Calculated properties

Task: estimate the r2SCAN result for LiGaV2O7 (C2).
Answer: largest atomic spin magnetic moment 0.000 μ_B

Task: estimate the PET-OMAD-S (machine-learned potential) result for ordered Ge0.75Si0.25 (P-6m2) (uniaxially strained by +3% along [0001], zero transverse strain) (remark: without LO-TO splitting).
Answer: ω_max(Γ) 378 cm^-1

Q: What does PBE give for WVZr (Imma) (-1% isotropic strain within the (001) plane)?
A: The calculated bandgap is 0.00 eV.

Q: What does PBEsol give for Co6HfGe3Si3 (P-6m2) (P = 6 GPa)?
A: The calculated bandgap is 0.00 eV.

Task: estimate the PET-MAD-S 1.6 (machine-learned potential) result for W2Nb2CN3 (Cmmm).
Answer: formation enthalpy -0.48 eV/atom

Task: estimate the PBE+D3(BJ) result for ordered Sn0.75Ge0.25S2 (P2/m).
Answer: ⟨d⟩ from the S site to its 3 NNs 2.542 Å

Q: What does PBE give for ordered Sr0.5Ba0.5TiO3 (Amm2)?
A: The volume is 12.8 Å³ per atom.

Task: estimate the LDA result for CdSe (P63/mmc) (remark: doubtful).
Answer: D(E) averaged from about 0.2 eV below to about 0.2 eV above EF 0.049 states/eV per atom

Q: What does PBE give for MoRu11 (Pmm2) ([100] axis strained uniaxially by +2%)?
A: The calculated bandgap is 0.00 eV.

Task: estimate the PBEsol result for alpha-Sn2P2O7 (P21/c) (-1% biaxial strain in the (001) plane).
Answer: volume 14.9 Å³ per atom
In the lab, unstrained Sn2P2O7 (P-1) shows a volume of 15.19 Å³/atom (293 K, diffraction).

Q: What does LAK give for CoPt2HfSi4 (Pm) (keeping the TiPt2CoSi4 lattice)?
A: The D(E) averaged from about 0.2 eV below to about 0.2 eV above EF is 0.267 states/eV per atom.

Task: estimate the RPBE result for IrBaO3 (Pm-3m).
Answer: volume 13.8 Å³ per atom
In the lab, it shows a volume of 13.79 Å³/atom (diffraction).

Q: What does SevenNet-0 (machine-learned potential) give for HfGeO4 (I41/a) (+0.75% uniaxial strain along [110])?
A: The volume is 10.6 Å³ per atom.
When unstrained HfGeO4 (I41/a) is measured, the volume is 10.34 Å³/atom (diffraction).

Q: What does r²SCAN+rVV10 give for RbNbO3 (Pm-3m)?
A: The compression modulus is 196 GPa.

Task: estimate the PBEsol result for Ti5CN4 (C2/m) ((001) in-plane biaxial strain of -3%, no out-of-plane cell relaxation).
Answer: average nearest-neighbour interatomic distance 2.051 Å, shortest Ti nearest-neighbour distance 2.049 Å and maximum first-shell bond length around titanium 2.124 Å

Task: estimate the PBEsol result for L12 GaNi3.
Answer: net spin moment 0.15 μB/atom
When GaNi3 (Pm-3m) is measured, the saturation moment per atom is 0.122 μB (doped with 1 at.% Fe; printed per Fe atom, magnetization).

Q: What does PBEsol give for Fe2Mn (C2/m) ([001] axis strained uniaxially by -2.4%)?
A: The volume is 10.3 Å³ per atom.

Task: estimate the SevenNet-0 (machine-learned potential) result for HfSn2SiO8 (Cmm2).
Answer: lowest optical phonon frequency at Γ (imaginary shown as negative) 99.46 cm^-1

Q: What does LDA give for 4H-SiC (remark: doubtful: it includes the strain energy of another functional's geometry)?
A: The relative total energy (R3m phase taken as zero) is -0.02 meV/atom.

Q: What does PBE give for ordered Si2.5Ge0.5C2 (I-4) (-1% isotropic strain within the (001) plane)?
A: The calculated minimum direct band gap is 0.922 eV.

Task: estimate the SevenNet-0 (machine-learned potential) result for PdRu (Pm-3m).
Answer: formation enthalpy 0.47 eV/atom

Q: What does r2SCAN give for bcc Hf?
A: The volume is 22.0 Å³ per atom.
Experimentally, Hf (P63/mmc) has a volume of 22.35 Å³/atom (diffraction).

Q: What does PBEsol give for PdPtGe2 (Pmc21) ([001] axis strained uniaxially by +3%)?
A: The D(E) averaged from about 0.2 eV below to about 0.2 eV above EF is 0.269 states/eV per atom, the elastic strain energy is 4.842 meV/atom and the applied uniaxial stress (σ > 0 for tension) is 3.313 GPa.

Q: What does PET-OMAD-S (machine-learned potential) give for Ge8Se3Te5 (Cm)?
A: The lowest optical phonon frequency at Γ (imaginary shown as negative) is 31.62 cm^-1.